Simulation summary

MgZrN2 (I41/amd) | DFT (PBEsol) | CBM effective mass: 0.24 m0
Ga4AlP3As2 (Imm2) | r2SCAN meta-GGA | directionally averaged hole effective mass (harmonic mean): 0.308 m0 | polycrystalline shear modulus in the Voigt-Reuss-Hill approximation: 52.63 GPa | Young's modulus (Voigt–Reuss–Hill average): 130.1 GPa | isotropic Poisson ratio (VRH): 0.236 | estimated Vickers hardness (empirical correlation): 7.946 GPa
HfV (Pm-3m), spins parallel | r2SCAN meta-GGA | DOS within ~0.4 eV of EF: 0.693 states/eV per atom | spin polarization P close to the Fermi level: -48.99 % | maximum local spin moment: 2.168 μB
LiIn5S4Se4 (P-42m), +1% [110] uniaxial strain | GW (G0W0 from HSE06) | computed minimum direct band gap: 2.471 eV
YAgSe2 (C2/m) | HSE06 hybrid DFT | computed minimum direct band gap: 2.678 eV
Ru3Ga (Pm-3m), keeping the Fe3Ga lattice | DFT-LDA | DOS within ~0.2 eV of EF: 1.038 states/eV per atom | average vF: 3.640 10⁵ m/s
Hf8NiCo3 (P4/mmm) | DFT-LDA (remark: doubtful: it includes the strain energy of another functional's geometry) | formation energy from the elements: -0.2 eV/atom
La3PbB (Pm-3m) | r2SCAN meta-GGA | min. optical phonon freq. at Γ (imag. as negative): -44.25 cm-1
cubic Y2O3 (Ia-3) | r2SCAN meta-GGA | cell volume per atom: 15 Å^3/atom [experiment: volume 14.91 Å³/atom (diffraction)]
CsKI2O6 (Pm) | r2SCAN meta-GGA | cell volume per atom: 19 Å^3/atom
Pb5Sn2Se7 (Immm), 43% unlike-species pairs, Immm ordering | SOGGA11 | cell volume per atom: 28 Å^3/atom
Hf2ZrTiN4 (C2/m), +2% [100] uniaxial strain | MACE-MPA-0 (machine-learned potential) | cell volume per atom: 11 Å^3/atom